Calculated properties

## orthorhombic FePd3Cu (space group #63)
r2SCAN results
net magnetic moment μ: 0.83 μ_B/atom

## trigonal Mn2NiO8 (space group #147), two-dimensional crystal, 2-layer stack
r2SCAN results
net magnetic moment μ: 0.18 μ_B/atom

## ScMnSi (space group Pnma)
HISS results
net magnetic moment μ: 1.27 μ_B/atom

## PdNi4, (110) thin film, thickness ≈ 8 Å, indexed as {210} in the underlying cubic cell, Fe substituted for the outermost Ni
LDA results
net magnetic moment μ: 1.08 μ_B/atom

## monoclinic MnTiVS4 (space group #8)
HSE06 results
net magnetic moment μ: 0.48 μ_B/atom

## Zr3CoNi2Al3, (10-10) thin film, ca. 12 Å thick, in the ordered crystal's own setting, outermost Ni sites occupied by Fe
r2SCAN results
remark: doubtful
net magnetic moment μ: 0.02 μ_B/atom

## tetragonal Fe5Pt3Pd2 (space group #123)
HSE06 results
net magnetic moment μ: 1.81 μ_B/atom

## orthorhombic Ni2Pd2Cu (space group #63)
BEEF-vdW results
net magnetic moment μ: 0.36 μ_B/atom

## CrCo3, (0001) film, about 8 Å thick, with Ir for the outermost Co
PBEsol results
net magnetic moment μ: 0.01 μ_B/atom

## (010) orthorhombic MnAl2 surface (space group #70), 3.9 Å thick
PBEsol+SOC results
net magnetic moment μ: 0.92 μ_B/atom

## trigonal MnPbTeO6 (space group #149)
HLE16 results
remark: not the ground state
net magnetic moment μ: 0.33 μ_B/atom

## NpO2 (space group Fm-3m)
HSEsol results
net magnetic moment μ: 1.00 μ_B/atom

## (100) tetragonal FeRh2Pt surface (space group #119), 7.6 Å thick
PBEsol results
net magnetic moment μ: 0.98 μ_B/atom

## L10 FeNi (space group #123)
PBEsol results
net magnetic moment μ: 1.57 μ_B/atom
measured: Fe0.5Ni0.5 (alloy, Fm-3m): saturation moment per atom 1.65 μB (magnetisation)

## SrMn2F6 (space group P-31m), (10-11) surface, 7.0 Å film
optB88-vdW results
net magnetic moment μ: 1.11 μ_B/atom

## monoclinic MnPt6Ni5 (space group #10)
HSE06 results
net magnetic moment μ: 0.99 μ_B/atom

## (110) cubic La2CrGa6 surface (space group #225), 6.3 Å thick
HSE06 results
remark: not the ground state
net magnetic moment μ: 0.48 μ_B/atom

## tetragonal CoCu3Al4 (space group #123)
r2SCAN+rVV10 results
net magnetic moment μ: 0.09 μ_B/atom

## (100) monoclinic Co8Pt3 surface (space group #12), 3.9 Å thick
PBEsol results
net magnetic moment μ: 1.49 μ_B/atom

## LaVO3, (100) thin film, ~8 Å thick
HSEsol results
remark: not the ground state
net magnetic moment μ: 0.40 μ_B/atom

## rhombohedral LiFeSnPbO6 (space group #146)
HSE06 results
remark: doubtful: the run may have ended in a false, metastable or unconverged electronic or spin state
net magnetic moment μ: 0.10 μ_B/atom

## (100) tetragonal Sr2MnO3Cl surface (space group #129), 3.9 Å thick
LDA results
net magnetic moment μ: 0.57 μ_B/atom

## (11-20) rhombohedral Co2PdNi5 surface (space group #160), 3.8 Å thick
PBEsol results
net magnetic moment μ: 0.96 μ_B/atom

## monoclinic Cs4RhO4 (space group #12)
LDA results
net magnetic moment μ: 0.33 μ_B/atom

## (100) tetragonal CaMnFeGe2 surface (space group #119), 3.9 Å thick
HSE12s results
net magnetic moment μ: 1.24 μ_B/atom

## CeTeCl, (001) film, about 8 Å thick, with Se for the outermost Te
TASK results
net magnetic moment μ: 0.33 μ_B/atom

## (10-10) hexagonal U3O8 surface (space group #189), 5.9 Å thick
LDA+U results
net magnetic moment μ: 0.18 μ_B/atom

## Ru3Co2 (space group P-3m1), (10-10) surface, 4.6 Å film
r2SCAN results
net magnetic moment μ: 1.02 μ_B/atom

## (111) cubic Co6BSn2 surface (space group #225), 12.9 Å thick
PBEsol results
net magnetic moment μ: 0.42 μ_B/atom

## (100) zircon-type TmVO4 surface, 3.5 Å thick
HSE06 results
net magnetic moment μ: 0.33 μ_B/atom

## (110) monoclinic Fe5Pt4Pd surface (space group #10), 4.6 Å thick
HSE06 results
net magnetic moment μ: 1.84 μ_B/atom

## tetragonal CsRbRuCl4Br2 (space group #119)
PBEsol+SOC results
net magnetic moment μ: 0.22 μ_B/atom